Calculations on NbVTaCN2 (space group Amm2, No. 38) (superlattice, 2/2 stacking) with r2SCAN meta-GGA yield a formation energy of -0.9 eV/atom.
With PBE+D3(BJ), we obtain for SnSTe (space group P3m1, No. 156) a formation energy of -0.2 eV/atom.
With DFT (PBE), we obtain for face-centered cubic Co a volume of 11 Å³/atom. As measured, it has a volume of 11.17 Å³/atom (diffraction).
Calculations on ordered NbMo1.5W1.5 (space group R-3m, No. 166) (superlattice, 1/1 stacking) with rSCAN yield a density of states within about 0.4 eV of the Fermi level of 0.460 states/eV per atom.
With SevenNet-l3i5 (machine-learned potential), we obtain for a 2D sheet of WSeTe (remark: doubtful: it includes the strain energy of another functional's geometry) a formation energy of -0.3 eV/atom.
With HSE06 hybrid DFT, we obtain for AlBiO3 (space group R3m, No. 160) a calculated band gap of 3.8 eV.
Calculations on a 2D sheet of PtSSe (180°-twisted bilayer, Se-on-Se stacking) with HSE06 hybrid DFT yield a calculated smallest direct gap of 1.790 eV.
Calculations on a 2D sheet of ordered In0.5Ga0.5S (two monolayers in the same orientation, sulfur above gallium) with DFT-LDA (remark: doubtful) yield an ionization potential of 5.8 eV.